Calculated properties

Crystal & Space group & Case & Functional & Cell volume per atom [A^3/atom] & experimental value \\
\hline
PbGeSi$_{2}$O$_{8}$ & P3 & - & MACE-MPA-0 (machine-learned potential) & 18.8 & - \\
Sn$_{2}$Si$_{3}$Ge$_{5}$ & R3m & under uniaxial strain of -0.75% in the [0001] direction & GFN1-xTB (tight binding) & 24.8 & - \\
hcp Y & P63/mmc & +2.4% biaxial strain in the (0001) plane & MEAM (force field) & 34.2 & unstrained Y (P63/mmc): volume = 33.18 Å³/atom (diffraction) \\
Hf$_{3}$N$_{4}$ (hafnium nitride) & I$\bar{4}$3d & - & PW91 & 15.6 & - \\